compound & symmetry & theory & result & observed \\
\hline
Cu3Au-type Mn3Ge & - & DFT-r2SCAN & maximum spin moment within an atomic sphere 3.51 μ_B & ordered moment 0.87 μB (powder, for Mn, saturation magnetisation per Mn) \\
UPt4Au & F-43m & DFT-r2SCAN & maximum spin moment within an atomic sphere 1.98 μ_B & - \\
MgMn6Sn6 & P6/mmm & DFT-r2SCAN & maximum spin moment within an atomic sphere 3.68 μ_B; relative energy of the lowest-lying non-altermagnetic spin structure (lowest altermagnet taken as zero) -93 meV per magnetic atom & ordered moment 2.32 μB (powder, for Mn, 2 K, neutron diffraction) \\
Ti6Nb3Zn & P21/m & DFT-r2SCAN & maximum spin moment within an atomic sphere 0.86 μ_B & - \\